With GGA-PBEsol, we obtain for Nd2MnO4 in #139 (remark: doubtful) a highest spin moment of any atom of 2.807 μ_B.

Calculations on InCuFe2S4 in #121 with MACE-MPA-0 (machine-learned potential) yield a lowest optical phonon frequency at Γ (imaginary shown as negative) of 71.26 cm-1.

Calculations on GdY3Cu2O8 in Amm2 (+1% uniaxial strain along [010]) with GGA-PBEsol yield a magnetization M of 0.5 μB per atom.

With EAM (force field), we obtain for Zr2PdAu3Al2 in #156 a lowest optical phonon frequency at Γ (imaginary shown as negative) of 44.79 cm-1.

Calculations on VCuIn2 in #123 with GGA-PBEsol yield a C13 of 97.49 GPa, a C33 of 162.5 GPa, a C44 of 69.83 GPa, a Poisson's ratio (Voigt–Reuss–Hill average) of 0.293, an isotropic aggregate V_P of 4.751 km s⁻¹ and a transverse elastic wave velocity in the polycrystal of 2.569 km s⁻¹.

Calculations on Zr2ZnC in #194 with PET-MAD-S 1.6 (machine-learned potential) yield a polycrystalline shear modulus in the Voigt-Reuss-Hill approximation of 63.77 GPa, a Hill-averaged Young's modulus of 160.9 GPa, a C11 of 242.5 GPa, a C12 of 66.03 GPa, a C13 of 52.26 GPa and a C33 of 193.0 GPa.

Calculations on Sr2Ca2Sb2S in #139 (under +2.25% shear between [001] and [110]) with MS-PBEl yield an electron effective mass m* of 0.29 mₑ.

Calculations on CoSe2 in #12 (9 GPa) with HSE yield a computed VBM–CBM gap of 0.0 eV. Experiment gives CoSe2 (Pa-3) at ambient pressure a band gap of 0 eV (a metal, no gap).